Computed values

ZrSnSe4 (I-4) was studied in hybrid DFT (HSE06), where its calculated widest band gap in the vicinity of the Fermi level equals 1.712 eV and its calculated ε(lowest unoccupied) − ε(highest occupied) equals 1.712 eV.

Within HSE12, a neutral S antisite on the Pt site (S_{Pt}) (next to 6 S) in Pt₂HfS₃Se₃ (P3m1) (36-atom cell) is found to have a calculated widest band gap in the vicinity of the Fermi level of 0.761 eV and a calculated ε(lowest unoccupied) − ε(highest occupied) of 0.761 eV.

Within DFT-PBEsol, neutral interstitial O (Oᵢ) in Ge₃As₂P (C2/m) (36-atom cell) is found to have a calculated widest band gap in the vicinity of the Fermi level of 0.529 eV and a calculated ε(lowest unoccupied) − ε(highest occupied) of 0.529 eV.

Within hybrid DFT (HSE06), MnBa₂O₃ (C2/c) (remark: not the ground state) is found to have a calculated widest band gap in the vicinity of the Fermi level of 2.701 eV, a calculated ε(lowest unoccupied) − ε(highest occupied) of 2.701 eV and a max. atomic spin moment ms of 4.133 μB.

N on the O site (N_{O}) (4-fold site) in WIn₆O₁₂ (R3̄) (8.33% N) was studied in PBE0@PBE, where its calculated widest band gap in the vicinity of the Fermi level equals 2.831 eV, its calculated ε(lowest unoccupied) − ε(highest occupied) equals 2.831 eV and its cell spin magnetic moment equals 1 μB.

Within hybrid DFT (HSE06), the neutral Ge vacancy (V_{Ge}) in KGeH₃ (germylpotassium) (Pmn2₁) (40-atom cell) is found to have a calculated widest band gap in the vicinity of the Fermi level of 3.116 eV and a calculated ε(lowest unoccupied) − ε(highest occupied) of 3.116 eV.

Within HSE06+D3(BJ), Cd on the Ga site (Cd_{Ga}) (site 2 of 3) in Ga₃In₅Se₇S (P1) (1 in 6) is found to have a calculated widest band gap in the vicinity of the Fermi level of 0.855 eV and a calculated ε(lowest unoccupied) − ε(highest occupied) of 0.000 eV.

Within r2SCAN0, a neutral H interstitial in MgZn6Se7 (R3m) (42-atom cell) (remark: doubtful) is found to have a calculated widest band gap in the vicinity of the Fermi level of 2.661 eV, a cell spin magnetic moment of 0.000 μB and a max. atomic spin moment ms of 0.069 μB.

Within DFT (r2SCAN), the neutral Mg vacancy (V_{Mg}) (site 2 of 2) in ScMg₂SbO₆ (R3) (40-atom cell) is found to have a calculated widest band gap in the vicinity of the Fermi level of 4.335 eV and a calculated ε(lowest unoccupied) − ε(highest occupied) of 0.137 eV.

Within DFT (LDA), a neutral Cu interstitial in Ga8Te3Se5 (Pm) (32-atom cell) is found to have a calculated widest band gap in the vicinity of the Fermi level of 0.270 eV and a calculated ε(lowest unoccupied) − ε(highest occupied) of 0.000 eV.

Within MN12-SX, the neutral Se vacancy (V_{Se}) (site 1 of 2) in Zn₄Se₃Te (Pmm2) (32-atom cell) is found to have a calculated widest band gap in the vicinity of the Fermi level of 2.239 eV and a calculated ε(lowest unoccupied) − ε(highest occupied) of 2.239 eV.

Cd5STe4 (I-4m2) was studied in DD-r2SCANH, where its calculated widest band gap in the vicinity of the Fermi level equals 1.773 eV and its calculated ε(lowest unoccupied) − ε(highest occupied) equals 1.773 eV.

S on the Br site (S_{Br}) in Sr₃AsClBr₂ (P4/mmm) (1 in 8) was studied in M11 (remark: doubtful: the k-mesh, or the interpolation on it, may be too coarse), where its calculated widest band gap in the vicinity of the Fermi level equals 3.513 eV, its cell spin magnetic moment equals 1 μB and its max. atomic spin moment ms equals 0.116 μB.

The neutral Cd vacancy (V_{Cd}) in Zn₅CdSeTe₅ (P3m1) (48-atom cell) was studied in DFT-PBEsol, where its calculated widest band gap in the vicinity of the Fermi level equals 1.181 eV and its calculated ε(lowest unoccupied) − ε(highest occupied) equals 0.000 eV.

A neutral Si vacancy (site 2 of 7) in GeSi5 (C222) (48-atom cell) was studied in MS-PBEl, where its calculated widest band gap in the vicinity of the Fermi level equals 0.231 eV and its calculated ε(lowest unoccupied) − ε(highest occupied) equals 0.000 eV.

The neutral Li vacancy (V_{Li}) in MnLiNaS₂ (P1) (30-atom cell) was studied in hybrid DFT (HSE06) (remark: doubtful: the moment doesn't fit the electron count, so bands are partly filled on this k-mesh), where its calculated widest band gap in the vicinity of the Fermi level equals 3.186 eV, its calculated ε(lowest unoccupied) − ε(highest occupied) equals 0.000 eV, its cell spin magnetic moment equals 0.500 μB and its max. atomic spin moment ms equals 4.169 μB.

Within DD-PBE0, the neutral Si vacancy (V_{Si}) (site 1 of 2) in Mn₂Sr₂BaSi₄O₁₄ (C2) (46-atom cell) (remark: doubtful) is found to have a calculated widest band gap in the vicinity of the Fermi level of 3.385 eV, a calculated ε(lowest unoccupied) − ε(highest occupied) of 3.385 eV, a cell spin magnetic moment of 12 μB and a max. atomic spin moment ms of 3.284 μB.

BaSrTiSe4 (P21/m) was studied in PBE0, where its calculated widest band gap in the vicinity of the Fermi level equals 3.259 eV and its calculated ε(lowest unoccupied) − ε(highest occupied) equals 3.259 eV.

IrAsTe (P213) was studied in TASK, where its calculated widest band gap in the vicinity of the Fermi level equals 1.345 eV and its calculated ε(lowest unoccupied) − ε(highest occupied) equals 1.345 eV.

Within optB88-vdW, Sn3Ge3Se5Te (P1) is found to have a calculated widest band gap in the vicinity of the Fermi level of 0.232 eV and a calculated ε(lowest unoccupied) − ε(highest occupied) of 0.232 eV.

Within GW (G0W0@r2SCAN), As on the B site (As_{B}) in w-boron nitride (P6₃mc) (1 in 36) is found to have a calculated widest band gap in the vicinity of the Fermi level of 3.459 eV and a calculated ε(lowest unoccupied) − ε(highest occupied) of 2.358 eV. Experimentally, undoped BN (hexagonal (α-BN), P63/mmc) has a band gap of 6.0 eV (approximate).

Ge on the Cd site (Ge_{Cd}) in CdSiP₂ (cadmium silicon diphosphide) (I4̄2d) (1 in 10) was studied in DD-r2SCANH, where its calculated widest band gap in the vicinity of the Fermi level equals 0.913 eV and its calculated ε(lowest unoccupied) − ε(highest occupied) equals 0.639 eV. In the lab, undoped CdSiP2 (chalcopyrite, I-42d) shows a band gap of 2.2 eV (0 K).

As substituting for Ge in stannite Cu2ZnGeS4 (I-42m) (1 in 5) was studied in DFT (r2SCAN), where its calculated widest band gap in the vicinity of the Fermi level equals 0.581 eV and its calculated ε(lowest unoccupied) − ε(highest occupied) equals 0.129 eV. As measured, undoped Cu2ZnGeS4 (stannite, I-42m) has a band gap of 2.25 eV (300 K, direct).

Within SCAN0, Cd on the Hg site (Cd_{Hg}) in cinnabar (mercuric sulfide) (16.7% Cd) is found to have a calculated widest band gap in the vicinity of the Fermi level of 3.227 eV and a calculated ε(lowest unoccupied) − ε(highest occupied) of 3.227 eV. Experiment gives undoped HgS (hexagonal, P3121) a band gap of 2.0 eV (300 K).

Cd substituting for Ge in GeS2 (P42/nmc) (1 in 8) was studied in HSE06+D3(BJ), where its calculated widest band gap in the vicinity of the Fermi level equals 2.042 eV and its calculated ε(lowest unoccupied) − ε(highest occupied) equals 0.000 eV. Measurements on undoped GeS2 (amorphous) find an optical gap of 3.07 eV.

Within hybrid DFT (HSE06), As on the Mg site (As_{Mg}) in wurtzite-derived magnesium germanium nitride (12.5% As) is found to have a calculated widest band gap in the vicinity of the Fermi level of 1.497 eV, a calculated ε(lowest unoccupied) − ε(highest occupied) of 1.497 eV, a cell spin magnetic moment of 1 μB and a max. atomic spin moment ms of 0.235 μB. Experiment gives MgGeN2 (Pna21) a band gap of 4.28 eV (film, optical transmittance).

Within DSH, a neutral In antisite on the Na site (In_{Na}) (site 3 of 3) in InNa₃Cl₆ (R3) (30-atom cell) is found to have a calculated widest band gap in the vicinity of the Fermi level of 4.863 eV and a calculated ε(lowest unoccupied) − ε(highest occupied) of 4.863 eV.

Within GAM, a neutral Ca antisite on the Sr site (Ca_{Sr}) (site 1 of 2) in CaSr₂BaSe₄ (P2/m) (32-atom cell) is found to have a calculated widest band gap in the vicinity of the Fermi level of 2.163 eV and a calculated ε(lowest unoccupied) − ε(highest occupied) of 2.163 eV.

Within hybrid DFT (HSE06), In on the Ge site (In_{Ge}) (site 3 of 4) in Ge₇Si₃ (I4̄m2) (1 in 21) (remark: doubtful: the k-mesh, or the interpolation on it, may be too coarse) is found to have a calculated widest band gap in the vicinity of the Fermi level of 0.592 eV.

Within hybrid DFT (HSE06), SnCuScS₃ (P2₁/m) is found to have a calculated widest band gap in the vicinity of the Fermi level of 1.559 eV and a calculated ε(lowest unoccupied) − ε(highest occupied) of 1.559 eV.

Within DFT-PBEsol, Ge on the Sb site (Ge_{Sb}) in LiCs₂Sb (Cmcm) (1 in 8) (remark: doubtful) is found to have a calculated widest band gap in the vicinity of the Fermi level of 0.208 eV.

The neutral Te vacancy (V_{Te}) (site 2 of 2) in Ge₆S₃SeTe₂ (Pm) (24-atom cell) was studied in HSEsol, where its calculated widest band gap in the vicinity of the Fermi level equals 0.496 eV and its calculated ε(lowest unoccupied) − ε(highest occupied) equals 0.496 eV.